[AM05] PdSn (Pnma): mean atomic volume = 18.9 Å3/atom [experimental value: volume = 18.74 Å³/atom (diffraction)]
[PBEsol] Lu6 S12 W1 (R-3): E_form = -1.63 eV/atom
[r2SCAN+D3(BJ)+SOC] H2 I5 In1 (P1): E_form = -0.51 eV/atom
[PBEsol] La3AuAl3Si2 (P-62m) (remark: without LO-TO splitting): highest Γ-point phonon frequency = 293 cm⁻¹
[PBEsol] Sn1 Sr1 Zn1 (P63/mmc): average DOS within approximately ±0.2 eV of the Fermi level = 0.254 states/eV per atom, shear modulus (VRH average) = 31.30 GPa, Hill-averaged Young's modulus = 75.40 GPa, elastic stiffness coefficient c11 = 109.9 GPa, elastic stiffness coefficient c12 = 27.58 GPa, elastic stiffness coefficient c13 = 24.92 GPa
[r2SCAN+SOC] Na2 Rh1 (Fm-3m): average DOS within approximately ±0.2 eV of the Fermi level = 1.881 states/eV per atom, highest spin magnetic moment among all atomic sites = 0.819 μ_B, maximum absolute m_orb over all atomic sites = 0.393 μ_B
[r2SCAN] MgIrZn2 (I-4m2): average DOS within approximately ±0.2 eV of the Fermi level = 0.336 states/eV per atom, average v_F = 6.819 10⁵ m/s, Drude plasma energy ħω_p averaged over directions = 5.470 eV, unscreened plasma energy in the basal plane = 5.397 eV, ħω_p,c = 5.613 eV, direction-averaged ρλ = 11.87 10⁻¹⁶ Ω m²
[r2SCAN+rVV10] GeSe (R-3m), +1.2% shear strain between [1-100] and [11-20]: mean nearest-neighbour distance = 2.538 Å, shortest Se–X distance (X in the first shell) = 2.538 Å, first-shell Se bond distance (max.) = 2.557 Å
[SCAN] Bi2Se3 (P-421c): calculated min. direct gap = 0.939 eV [experimental value: Bi2Se3 (tetradymite, R-3m): band gap = 0.27 eV (298 K)]
[DD-RSH-CAM] Ga2 Mg1 O4 (R3m): calculated min. direct gap = 6.106 eV
[PET-OMat-S (machine-learned potential)] Se2 Si1 (P41212): Γ-point frequency of the computational cell's topmost phonon branch = 385.4 cm⁻¹
[PBEsol] Co1 Ni2 Ru3 (Pmmm): lowest q = 0 optical phonon frequency ν_opt (minus sign if imaginary) = 116.1 cm⁻¹
[PBEsol] kesterite Cu2ZnSnS4, uniaxially strained by -4.5% along [001] (remark: doubtful: differences from other cells or methods may come from unequal k-meshes, smearings or other settings): mean phonon thermal conductivity κ_ph at a temperature of 300 K = 11.93 W/mK, phonon thermal conductivity perpendicular to the c-axis at 300 K = 12.41 W/mK, lattice thermal conductivity in the c direction at 300 K = 10.97 W/mK, mean phonon thermal conductivity κ_ph at 300 K, excluding phonon-isotope scattering = 12.17 W/mK [experimental value: unstrained Cu2ZnSnS4 (I-4): thermal conductivity = 4.72 W/(m K) (300 K), thermal conductivity = 5.1 W/(m K) (single crystal, 295 K, 3-omega method)]
[r2SCAN] Mo3 Ti1 (P4/mmm): crystallographic density D_x = 8.904 g/cm³, mean nearest-neighbour distance = 2.721 Å, cell parameter a = 3.145 Å, cell length c = 6.331 Å, avg. NN distance at the Ti site (8 neighbors) = 2.746 Å
[PET-MAD-S 1.6 (machine-learned potential)] Nb2 Si6 Ti1 (C222): mean atomic volume = 14.3 Å3/atom
[LDA] NiAl3 (C2/m): average DOS within approximately ±0.2 eV of the Fermi level = 0.468 states/eV per atom, average v_F = 6.721 10⁵ m/s